Computed values

| Compound | Symmetry | Case | Theory | Remark | Result | experiment |
|---|---|---|---|---|---|---|
| Ba2MgF6 | I4/mmm | - | PBEsol+D3 | - | lowest optical-branch frequency at the BZ center (negative for an imaginary mode) 80.01 cm^-1 | - |
| SiO2 | I-4, No. 82 | - | rigid-ion Morse (force field) | doubtful | atomic volume 17.6 Å³ per atom | SiO2 (P3221): volume = 12.57 Å³/atom (diffraction) |
| Pt-Mg compound Pt5Mg | P4/mmm, No. 123 | - | HSE12 | - | mean density of states in a window of roughly ±0.2 eV centred on EF 0.722 states/eV per atom | - |
| scandium gallium aluminum nitride (Sc3Ga2Al2N7) | R-3m, No. 166 | - | LAK | doubtful: it includes the strain energy of another functional's geometry | ΔHf -1.26 eV/atom | - |
| AlBP2 | P3m1 | +1% uniaxial strain along [11-20] | DFT (LDA) | - | calculated direct band gap 1.167 eV | - |
| chromium hafnium arsenide (CrHfAs2) | P-3m1, No. 164 | (0001) in-plane biaxial strain of +1% | r2SCAN+SOC | - | mean density of states in a window of roughly ±0.4 eV centred on EF 0.437 states/eV per atom; maximum site-projected spin moment 3.268 μ_B; largest orbital moment magnitude on any atom 0.017 μ_B | - |
| half-Heusler HfPdSn | - | (111) in-plane biaxial strain of -1.2% | GLLB-SC | - | calculated direct band gap 1.247 eV | - |
| palladium copper sulfide (PdCuS2) | Pmna, No. 53 | - | DFT (PBEsol) | without LO-TO splitting | maximum zone-center phonon frequency (no LO-TO splitting) 395 cm^-1 | - |
| MgNi3S4 | P-43m | - | BEEF-vdW | - | mean density of states in a window of roughly ±0.2 eV centred on EF 0.911 states/eV per atom | - |
| lithium tin iodide (LiSn2I5) | C2, No. 5 | - | GW (G₀W₀@r2SCAN) | - | calculated band gap 1.84 eV | - |
| B19 MoRh | Pmma, No. 51 | -1.2% uniaxial deformation along [010] | hybrid DFT (HSE06) | - | lowest optical-branch frequency at the BZ center (negative for an imaginary mode) -84.01 cm^-1 | - |
| Rb3AgMg4Sb4 | I4mm | - | hybrid DFT (HSE06) | doubtful: it includes the strain energy of another functional's geometry | energy relative to the composition-weighted average of RbMgSb and AgMgSb in their P4/nmm forms 22.02 meV per atom | - |
| W-Mo compound WMo8 | I4/mmm, No. 139 | - | DFT (r2SCAN) | - | mean density of states in a window of roughly ±0.2 eV centred on EF 0.544 states/eV per atom | - |
| Ba2TaS2Se2 | I4/mmm, No. 139 | - | PET-OMat-S (machine-learned potential) | without LO-TO splitting | maximum zone-center phonon frequency (no LO-TO splitting) 351 cm^-1 | - |
| Zn3HgS3Se | Pm, No. 6 | - | SevenNet-l3i5 (machine-learned potential) | - | Debye temperature from elastic wave velocities 238.8 K | - |
| lithium tantalum selenide (LiTaSe3) | R3c, No. 161 | - | EV93 | doubtful | isotropically averaged refractive index n(λ → ∞) 3.856 | - |
| calcium aluminum oxide (Ca3AlO) | Pm-3m, No. 221 | ε = +1% along [110], all other strain components zero | HSE03 | - | calculated band gap 0.00 eV | - |
| In2Al2PSb3 | P-4m2, No. 115 | - | PET-OMAD-S (machine-learned potential) | - | atomic volume 29.4 Å³ per atom | - |
| lead tin selenide (PbSn5Se6) | C2/m, No. 12 | - | rev-vdW-DF2 | - | atomic volume 27.5 Å³ per atom | - |
| full-Heusler MnRh2Sb | Fm-3m | - | SevenNet-l3i5 (machine-learned potential) | - | atomic volume 15.7 Å³ per atom | - |
| Zr2AgAl | P4/mmm | +1.5% uniaxial strain along [110], other dimensions held | r2SCAN+SOC | - | calculated band gap 0.00 eV | - |
| CuAu-ordered CuAlSe2 | P-4m2, No. 115 | -0.8% uniaxial deformation along [110] | r2SCAN+D3(BJ) | - | lowest optical-branch frequency at the BZ center (negative for an imaginary mode) 52.24 cm^-1 | - |
| gallium aluminum antimonide (GaAlSb2) | R3m, No. 160 | under 4 GPa pressure | optB88-vdW | - | calculated band gap 0.49 eV | - |
| Mg2SrO3 | P-3m1 | - | DFT (LDA) | - | atomic volume 11.2 Å³ per atom | - |